{"formula": "Sc2YLaO6", "sg": "Pm, #6", "case": "at a pressure of 3 GPa", "xc": "DFT-PBE", "remark": "doubtful", "hole eff. mass (directional harmonic avg.) [m₀]": 2.295}
{"formula": "monoclinic gallium oxide", "case": "+3% (100) biaxial strain", "xc": "DFT-PBEsol", "lattice constant a [Å]": 11.91, "lattice parameter b [Å]": 3.142, "length of lattice vector c [Å]": 5.988, "density ρ [g/cm3]": 5.754, "mean nearest-neighbour distance [Å]": 1.875, "min. Ga–1NN distance [Å]": 1.856, "measured": "Ga2O3 (C2/m): a = 4.982, c = 13.433 Å (298 K, on the paper's own axes); unstrained Ga2O3 (β, C2/m): density 5.88 g/cm³ (X-ray density)"}
{"formula": "rock-salt TaC", "sg": "Fm-3m", "xc": "MACE-MPA-0 (machine-learned potential)", "G_VRH [GPa]": 213.8, "VRH Young's modulus [GPa]": 541.2, "C11 [GPa]": 746.0, "C12 [GPa]": 204.4, "C44 [GPa]": 182.5, "ν_VRH": 0.266, "measured": "shear modulus 220 GPa (B1, 300 K), Young's modulus 537 GPa (room-temperature experiment of Brown et al. 1966), C11 550 GPa (B1, single crystal, neutron data), C12 150 GPa (B1, single crystal, neutron data), C44 153 GPa (B1, single crystal, ultrasonics), Poisson's ratio 0.24 (experiment of Brown et al. 1966)"}
{"formula": "HgCdAsBr", "sg": "R3m, #160", "xc": "PET-MAD-S 1.6 (machine-learned potential)", "remark": "without LO-TO splitting", "highest Γ-point phonon frequency [cm^-1]": 213}
{"formula": "InVO4", "sg": "I41/a", "case": "-1.5% uniaxial strain along [110]", "xc": "DFT-PBEsol", "strain energy [meV/atom]": 0.786, "uniaxial stress (tension positive) [GPa]": -1.447}
{"formula": "Ru2Th", "sg": "Fd-3m, #227", "case": "-1% (001) biaxial strain", "xc": "WC", "calculated E_gap [eV]": 0.00, "measured": "unstrained Ru2Th (Fd-3m): band gap 0 eV (a metal, no gap)"}
{"formula": "KAgBr2", "sg": "P-3m1", "case": "at 2 GPa", "xc": "PBE0", "calculated Eg (direct) [eV]": 3.965}
{"formula": "PbCu2PAs", "sg": "P4mm, #99", "xc": "DFT (LDA)", "remark": "doubtful: it includes the strain energy of another functional's geometry", "E_f [eV/atom]": 0.14}